Task: estimate the SCAN result for a neutral Ge vacancy in rutile GeO2 (space group P42/mnm) (under -2% of biaxial strain in the (001) plane, 24-atom cell).
Answer: net spin moment of the cell 4 μB and largest spin moment on one atom 0.528 μB

In the lab, undoped Sn2SiS4 (monoclinic, P21/c) shows a band gap of 2.0 eV.
Task: estimate the PBE0@PBE result for the Au<sub>Sn</sub> defect (3-fold site) in Sn<sub>2</sub>SiS<sub>4</sub> (space group P2<sub>1</sub>/c) (1 of 8 replaced) (remark: doubtful).
Answer: theoretical widest gap near the Fermi level 1.373 eV

In experiments on GaAlO3 (alloy, R-3c), the band gap is 6.45 eV (film, XPS energy-loss onset).
Task: estimate the GW (G0W0@PBE) result for GaAlO<sub>3</sub> (space group R3c).
Answer: theoretical band gap 6.16 eV

Task: estimate the PET-OMat-S (machine-learned potential) result for BaPbS<sub>2</sub> (space group P2<sub>1</sub>/c).
Answer: shear modulus (Hill average) 14.99 GPa, Young's modulus (Hill average) 38.11 GPa, highest zone-centre vibration of the computed cell 231.2 cm⁻¹, Poisson's ratio (Hill average) 0.271, longitudinal speed of sound in a polycrystal 2.994 km/s and transverse speed of sound in a polycrystal 1.678 km/s